PET-OMat-S (machine-learned potential) predicts that silicon-III ((001) biaxial strain, ε = -1%) has a volume of 18.2 Å³/atom. As measured, unstrained Si (Ia-3) has a volume of 18.26 Å³/atom (diffraction). PET-MAD-S 1.6+D3(BJ) (machine-learned potential) predicts that magnesium nitride in #167 has a lattice thermal conductivity at 300 K, averaged over x, y and z of 16.32 W/(m K), a basal-plane (⊥ c) lattice thermal conductivity at T = 300 K of 15.60 W/(m K), a κ$_L$ along the c axis at 300 K of 17.77 W/(m K) and an isotopically pure lattice thermal conductivity κ$_{pure}$ at 300 K, averaged over x, y and z of 17.01 W/(m K). LDA predicts that Ag2GaAl2 in P-3m1 (on the lattice of Pd2GaAl2) has a DOS near E$_F$ (about ±0.2 eV) of 0.282 states/eV per atom. PBEsol predicts that the gallium aluminum nitride GaAl$_2$N$_3$ in #119 (uniaxial strain ε = +1.6% along [100]) has a volume of 10.9 Å³/atom. PBEsol gives A15 vanadium-gallium a volume of 13.2 Å³/atom. r2SCAN gives TaCu2Al in P4/mmm (on the lattice of TaCo2Al) an average Fermi velocity of 6.454 10⁵ m/s. PBEsol gives LaScIn2O6 in R-3 (+1.6% uniaxial strain along [11-20], other dimensions held) (remark: without LO-TO splitting) a highest optical phonon frequency at Γ of 568 1/cm. PBEsol+DMFT predicts that BaTiMnBi$_2$O in #47 has a maximum long-time d-shell magnetic moment in the paramagnetic phase of 3.789 Bohr magnetons and a largest instantaneous d-electron local moment of 3.903 Bohr magnetons.